First-principles data

## YNi3Cu9 in #2, manganese atom occupying a copper lattice site (MnCu) (next to 10 Cu, 3 Ni and 1 Y), 1 out of 18
r²SCAN results
lattice constant a: 4.769 Å
lattice constant b: 6.319 Å
lattice constant c: 6.333 Å
mean distance from the doped site to its 14 nearest neighbours: 2.713 Å
change in volume per atom: 0.884 %

## red lead in #55, palladium atom occupying a lead lattice site (PdPb) (site 1 of 2), 1 out of 12
r²SCAN results
remark: doubtful
lattice constant a: 6.901 Å

## ordered GaP0.5As0.5 in #1, tin atom occupying a gallium lattice site (SnGa) (site 3 of 4), biaxial ε∥ = +2% in (010) ({110} in cubic indices), 1/16 substitution
GGA-PBEsol results
lattice constant a: 3.927 Å
lattice constant b: 6.906 Å
lattice constant c: 6.930 Å
mean distance from the doped site to its 4 nearest neighbours: 2.600 Å
change in volume per atom: 1.139 %

## Sc3BiC in #166
r²SCAN results
remark: doubtful: the k-mesh, or the interpolation on it, may be too coarse
lattice constant a: 6.445 Å
lattice constant c: 7.902 Å

## MnPtNi2 in #119, zinc atom occupying a manganese lattice site (ZnMn), 1 out of 8
GGA-PBEsol results
lattice constant a: 3.626 Å
lattice constant c: 7.311 Å
mean distance from the doped site to its 12 nearest neighbours: 2.586 Å
change in volume per atom: 0.222 %

## L10 AuCu
r²SCAN results
remark: doubtful
lattice constant a: 2.851 Å
lab value: a = 2.8, c = 3.67 Å (diffraction)

## niobium diselenide in #194, ruthenium atom occupying a niobium lattice site (RuNb) (site 2 of 2), 1 out of 16
r²SCAN+D3(BJ) results
lattice constant a: 3.453 Å
lattice constant c: 25.12 Å
mean distance from the doped site to its 6 nearest neighbours: 2.536 Å
change in volume per atom: -0.513 %

## NbWCrN3 in #8
GGA-PBEsol results
lattice constant a: 5.015 Å
lattice constant b: 2.862 Å
lattice constant c: 8.344 Å